- AcPt₂Si₂ (C2/m, monoclinic), (113) surface plane: r²SCAN work function 3.66 eV
- NiZr₂ (Cmcm, orthorhombic), (111) surface plane, no spin: r²SCAN work function 3.92 eV
- BaInIr (P4/nmm, tetragonal), (001) surface plane: GGA-PBE work function 2.19 eV
- Ba₂Ir (P4₂/mnm, tetragonal), (110) surface plane: GGA-PBE work function 2.18 eV
- IrPS (P2₁/c, monoclinic), (001) surface plane: r²SCAN work function 4.88 eV
- InPdPt (C2/m, monoclinic), (001) surface plane: r²SCAN work function 4.38 eV
- BaCu (Cmcm, orthorhombic), (010) surface plane: r²SCAN work function 2.43 eV; vs lab value: BaCu (P63/mmc): work function 2.5 eV
- AcB₂C₂Th (C2/m, monoclinic), (100) surface plane: r²SCAN work function 2.46 eV